Calculated properties

Calculations on Bi substituting for Sb in In4P2AsSb [P-4m2] (1 in 4) with HSEsol yield a theoretical widest gap near the Fermi level of 0.390 eV and a theoretical gap between filled and empty levels of 0.390 eV. With HSE06 hybrid DFT, we obtain for Zn-site Ag (site 3 of 6) in MgZn$_6$O$_7$ [Cm, no. 8] (1 out of 18) (remark: doubtful) a theoretical widest gap near the Fermi level of 1.185 eV. Calculations on Ti-site Te in cubic strontium titanate (1 out of 7) with HSE06 hybrid DFT (remark: doubtful) yield a theoretical widest gap near the Fermi level of 1.867 eV. When undoped SrTiO3 (Pm-3m) is measured, the band gap is 3.2 eV (298 K). Calculations on Ba-site La in Ba$_2$OsInO$_6$ [Fm$\bar{3}$m, no. 225] (1 out of 8) with r2SCAN meta-GGA (remark: not the ground state) yield a theoretical widest gap near the Fermi level of 0.722 eV and a theoretical gap between filled and empty levels of 0.000 eV. With r2SCAN+rVV10, we obtain for S-site Se (2-fold site) in stibnite (antimony trisulfide) (1 out of 24) a theoretical widest gap near the Fermi level of 1.468 eV and a theoretical gap between filled and empty levels of 1.468 eV. Experiment gives undoped Sb2S3 (orthorhombic stibnite, Pnma) a band gap of 1.7 eV (single crystal, optical absorption). With r2SCAN meta-GGA, we obtain for AgGaPtO$_4$ [Imma, no. 74] (remark: doubtful) a theoretical widest gap near the Fermi level of 1.067 eV and a theoretical gap between filled and empty levels of 1.067 eV. With r2SCAN+D4, we obtain for MgGa$_2$Te$_4$ [R$\bar{3}$m, no. 166] a theoretical widest gap near the Fermi level of 0.286 eV and a theoretical gap between filled and empty levels of 0.286 eV. With r2SCAN meta-GGA, we obtain for GaAl$_3$PSb$_3$ [Amm2, no. 38] a theoretical widest gap near the Fermi level of 0.611 eV and a theoretical gap between filled and empty levels of 0.611 eV. With HSE06 hybrid DFT, we obtain for F-site Cl (5-fold site) in FrRbMnF$_5$ [Pmmm, no. 47] (1 out of 20) a theoretical widest gap near the Fermi level of 3.653 eV, a theoretical gap between filled and empty levels of 3.653 eV, a net spin moment of the cell of 0.000 μB and a largest spin moment on one atom of 3.454 μB. Calculations on Al substituting for Sc in ScNbO4 [C2/m] (1 in 6) with DFT (PBEsol) yield a theoretical widest gap near the Fermi level of 3.288 eV and a theoretical gap between filled and empty levels of 3.288 eV. When undoped ScNbO4 (monoclinic wolframite-type, P2/c) is measured, the band gap is 4.8 eV (powder, UV-vis diffuse reflectance). Calculations on Co3C2Se2O10 [C2/m] with PBEsol0 yield a theoretical widest gap near the Fermi level of 4.180 eV, a theoretical gap between filled and empty levels of 4.180 eV and a largest spin moment on one atom of 2.698 μB. Calculations on vanadium-site Pb (site 1 of 2) in V$_2$CrGaO$_6$ [R3, no. 146] (1 out of 8) with HSE06 hybrid DFT (remark: doubtful) yield a theoretical widest gap near the Fermi level of 1.339 eV. Calculations on Ge5Si7 [P2] with HSE06 hybrid DFT yield a theoretical widest gap near the Fermi level of 1.043 eV and a theoretical gap between filled and empty levels of 1.043 eV. Calculations on O-site N (site 1 of 3) in silica [Pnnm, no. 58] (doped with 3.12% nitrogen) with optB88-vdW yield a theoretical widest gap near the Fermi level of 4.658 eV and a theoretical gap between filled and empty levels of 0.736 eV. In experiments on undoped SiO2 (hexagonal, P3121), the band gap is 8.9 eV (direct). With MS0, we obtain for Se-site I (site 2 of 2) in Pb$_2$SeTe [P2/m, no. 10] (1 out of 6) (remark: doubtful: the cells may differ in a second way, such as a distortion that only some of them made, so their differences needn't come from the stated change) a theoretical widest gap near the Fermi level of 0.532 eV. Experimentally, undoped PbSe0.5Te0.5 (alloy, Fm-3m) has a band gap of 0.3 eV (300 K, optical gap). With r2SCAN0, we obtain for Ba3PtAs4 [Immm] (remark: doubtful) a theoretical widest gap near the Fermi level of 0.976 eV and a theoretical gap between filled and empty levels of 0.976 eV. Calculations on a sheet of Pt3NiO8 with HISS yield a theoretical widest gap near the Fermi level of 2.931 eV and a theoretical gap between filled and empty levels of 2.931 eV. With HSE06 hybrid DFT, we obtain for Sn substituting for Mg in MgAl2O4 spinel [Fd-3m] (1 in 8) a theoretical widest gap near the Fermi level of 3.812 eV and a theoretical gap between filled and empty levels of 3.382 eV. With PBEsol+D3(BJ), we obtain for a neutral Mg-site vacancy (site 4 of 4) in Mg$_4$CdTe$_5$ [Cm, no. 8] (supercell size: 30 atoms) a theoretical widest gap near the Fermi level of 1.632 eV and a theoretical gap between filled and empty levels of 0.000 eV. With WC, we obtain for a neutral Br-site vacancy (site 2 of 2) in KNaSr$_2$Br$_6$ [R3, no. 146] (supercell size: 30 atoms) a theoretical widest gap near the Fermi level of 3.373 eV and a theoretical gap between filled and empty levels of 0.165 eV. With sX-LDA, we obtain for Sc-site In (site 1 of 2) in YSc$_4$AlN$_6$ [Pmmm, no. 47] (1 out of 8) a theoretical widest gap near the Fermi level of 1.276 eV and a theoretical gap between filled and empty levels of 1.276 eV. Calculations on Na$_2$BeGeSe$_4$ [I$\bar{4}$, no. 82] with HSE06 hybrid DFT yield a theoretical widest gap near the Fermi level of 2.983 eV and a theoretical gap between filled and empty levels of 2.983 eV. Calculations on MgCdSSe [P3m1, no. 156] with M11 yield a theoretical widest gap near the Fermi level of 7.325 eV and a theoretical gap between filled and empty levels of 7.325 eV. With DFT-LDA, we obtain for a neutral Se-site vacancy (site 1 of 2) in Cd$_4$S$_3$Se [R3m, no. 160] (supercell size: 48 atoms) a theoretical widest gap near the Fermi level of 0.786 eV and a theoretical gap between filled and empty levels of 0.786 eV.